compound  symmetry  case  method  remark  result  observed
Co1 In2 Ni1  P4/mmm  -  PBEsol  -  bulk modulus 143 GPa  -
La1 O1 Y3  P4/mmm  -  HSE06  -  bulk modulus 56 GPa  -
NaAg2ScCl6  R-3  -1% uniaxial strain along [1-100]  r2SCAN+D3(BJ)  -  mean electronic relative permittivity 3.451; long-wavelength refractive index (mean over directions) 1.858  -
rock-salt gallium telluride  -  +2.25% biaxial strain in the (001) plane  r2SCAN  -  volume 25.9 Å³ per atom  unstrained GaTe (C2/m): volume 29.94 Å³/atom (diffraction)
OF2  I41/amd  -  r2SCAN+D3(BJ)  without LO-TO splitting  top optical phonon 1017 cm⁻¹  -
Mo6 W1  R-3m  -  PBEsol  without LO-TO splitting  top optical phonon 233 cm⁻¹  -
Hf1 La1 O6 Sb1  P312  -  PET-MAD-S 1.6 (machine-learned potential)  -  elastic constant C44 56.34 GPa; Poisson's ratio (Hill average) 0.317; longitudinal speed of sound in a polycrystal 5.503 km/s; transverse speed of sound in a polycrystal 2.847 km/s; elastic Debye temperature 390.1 K  -
La2InGa3Al4  Amm2  -1.6% uniaxial strain along [001]  SevenNet-l3i5 (machine-learned potential)  -  volume 21.5 Å³ per atom  -
Ta3As  Pm-3n  -  revTPSS  -  density of states within about 0.2 eV of the Fermi level 0.429 states/eV per atom  -
C2 Ge2 Hf3 Ti1  P3m1  -  HSE06  -  theoretical band gap 0.00 eV  -
silver bromide  P42/mnm  -  sX-LDA  -  theoretical smallest direct gap 2.454 eV  AgBr (phase not stated): smallest direct gap 4.44 eV (4.2 K, exciton peak plus binding energy, optical absorption)
ordered Hf0.5Zr0.5Mo2  F-43m  -  PBEsol+DMFT  -  largest lasting moment of a d shell in the paramagnet 0.045 μB; largest instantaneous moment of a d shell 1.770 μB; mass enhancement of the quasiparticles 1.069  -
3R-indium monoselenide  -  -3% uniaxial strain along [1-100], other dimensions held  HSE06+D3  -  lowest optical phonon at the zone centre (negative if imaginary) 40.26 cm⁻¹  -
B11 TiAg  -  +1.6% uniaxial strain along [110]  r2SCAN  -  volume 17.2 Å³ per atom  unstrained TiAg (P4/mmm): volume 17.17 Å³/atom (diffraction)
Ga1 Si1 Zr1  P-6m2  -  PET-OMAD-S (machine-learned potential)  -  energy of formation -0.47 eV per atom  -
Co1 Fe2 Ni1  F222  -  r2SCAN  -  net moment 2.04 μB per atom  -